[TPSS] intermetallic PtNiAl2 in #119: density of states within about 0.2 eV of the Fermi energy = 0.238 states/eV per atom, average Fermi velocity = 7.757 10⁵ m/s
[r2SCAN+D3(BJ)-ATM] cesium palladium telluride (Cs2PdTe2) in #71: calculated bandgap energy = 1.00 eV
[DFT (r2SCAN)] B1 Ba1 F1 O3 Zn1 in #174: εs = 9.8
[vdW-DF-cx] LiHfIrGe in F-43m, on the lattice of LiHfIrSi: calculated smallest valence-to-conduction band gap at the same k-point = 1.873 eV
[DFT (LDA)] intermetallic YNi4In in #216: density of states within about 0.2 eV of the Fermi energy = 0.651 states/eV per atom
[rev-vdW-DF2] intermetallic ScCu4Zn in #216: mean atomic volume = 13.7 Å³ per atom
[hybrid DFT (HSE06)] intermetallic Hf2CuAg in #35: mean atomic volume = 18.4 Å³ per atom
[DFT (r2SCAN)] lutetium tantalum selenide (LuTaSe4) in #13: calculated bandgap energy = 0.76 eV
[HSE12s] In3 Ni3 Rh3 Sc1 Y2 in #44, +0.5% equibiaxial strain in (010): mean atomic volume = 17.0 Å³ per atom
[DFT-PBEsol] indium gold oxide (InAuO2) in #194: lowest Γ-point phonon frequency excluding acoustic modes (imaginary reported as negative) = 33.80 cm⁻¹
[DFT (r2SCAN)] C2 Si1 V2 W1 in #194, using the WTi2C2Si cell parameters: calculated bandgap energy = 0.00 eV
[DFT-PBEsol] lanthanum zinc oxide (La2ZnO4) in #139 (remark: without LO-TO splitting): highest phonon wavenumber at q = 0 (without LO–TO splitting) = 478 cm⁻¹
[DFT-PBEsol] C1 N4 Nb1 Ta4 in #156: single-crystal elastic constant C33 = 844.4 GPa, single-crystal elastic constant C44 = 215.9 GPa, Poisson's ratio from the Hill-averaged bulk and shear moduli = 0.223, longitudinal sound velocity vl (polycrystalline) = 6.938 km/s, polycrystalline transverse sound velocity = 4.145 km/s, Debye temperature from elastic constants = 618.8 K
[DFT-PBEsol] TaNb5 in Cmmm: mean atomic volume = 17.6 Å³ per atom
[HSEsol] Nb4Mo3Pt in Pmmm (remark: without LO-TO splitting): highest phonon wavenumber at q = 0 (without LO–TO splitting) = 271 cm⁻¹
[HSEsol+SOC] intermetallic Ti3Mo2Rh in #123: density of states within about 0.2 eV of the Fermi energy = 0.846 states/eV per atom
[hybrid DFT (HSE06)] HfTiN2S in I4mm (remark: without LO-TO splitting): highest phonon wavenumber at q = 0 (without LO–TO splitting) = 684 cm⁻¹
[hybrid DFT (HSE06)] cesium sodium iridium chloride (Cs2NaIrCl6) in #225, uniaxial strain ε = +1.6% along [110]: calculated bandgap energy = 3.06 eV
[hybrid DFT (HSE06)] Ga4Sb3P in P-43m, -3% uniaxial strain along [111]: calculated smallest valence-to-conduction band gap at the same k-point = 0.726 eV
[PET-OMat-S (machine-learned potential)] intermetallic Ti3RePd2 in #123 (remark: without LO-TO splitting): highest phonon wavenumber at q = 0 (without LO–TO splitting) = 300 cm⁻¹
[DFT (r2SCAN)] cadmium gallium bismuth telluride (CdGa4Bi4Te) in #160 (remark: without LO-TO splitting): highest phonon wavenumber at q = 0 (without LO–TO splitting) = 192 cm⁻¹
[DFT (r2SCAN)] calcium magnesium selenide (CaMg5Se6) in #12, at p = 4 GPa: lowest Γ-point phonon frequency excluding acoustic modes (imaginary reported as negative) = 107.5 cm⁻¹, relative permittivity εr (electronic contribution, averaged over directions) = 5.721, direction-averaged n(0) = 2.392
[hybrid DFT (HSE06)] ReMn2Ga in Fm-3m (remark: doubtful: the cells may be in different spin or electronic states, so their differences needn't come from the stated change): E_f = 0.79 eV atom⁻¹
[DFT (r2SCAN)] intermetallic FePdPt2 in #123, uniaxial strain ε = +1.5% along [110]: average strain perpendicular to the loading direction = -0.491 %
[DFT (r2SCAN)] yttrium monoxide (YO) in #194 (remark: doubtful): average Fermi velocity = 3.664 10⁵ m/s
[DFT-PBEsol] mercury telluride (HgTe) in #216, uniaxial strain ε = -1% along [111] (remark: without LO-TO splitting): highest phonon wavenumber at q = 0 (without LO–TO splitting) = 110 cm⁻¹; vs observed: HgTe (zinc blende, F-43m): highest zone-centre phonon 116 cm⁻¹ (film, 1.5 K, resonant Raman scattering)
[r2SCAN+SOC] intermetallic Pb4Bi in #164: density of states within about 0.2 eV of the Fermi energy = 0.592 states/eV per atom
[DFT-PBEsol] intermetallic AlCuZn2 in #194: calculated bandgap energy = 0.00 eV
[MS0] niobium tungsten molybdenum silicide (NbWMo2Si8) in #123: mean atomic volume = 13.7 Å³ per atom
[DFT (r2SCAN)] C2 N2 Se2 Sr1 in #15, using the CaC2N2Se2 cell parameters: lowest Γ-point phonon frequency excluding acoustic modes (imaginary reported as negative) = 29.24 cm⁻¹, relative permittivity εr (electronic contribution, averaged over directions) = 3.803, direction-averaged n(0) = 1.950
[DFT-PBEsol] CaSrSTe in R3m: single-crystal elastic constant C13 = 31.40 GPa, single-crystal elastic constant C33 = 76.17 GPa, single-crystal elastic constant C44 = 37.30 GPa, Poisson's ratio from the Hill-averaged bulk and shear moduli = 0.239, longitudinal sound velocity vl (polycrystalline) = 4.512 km/s, polycrystalline transverse sound velocity = 2.641 km/s
[TASK] Ag1 Mg1 Na1 Si1 Te4 in #82: hole conductivity effective mass (directional harmonic mean) = 0.825 m_0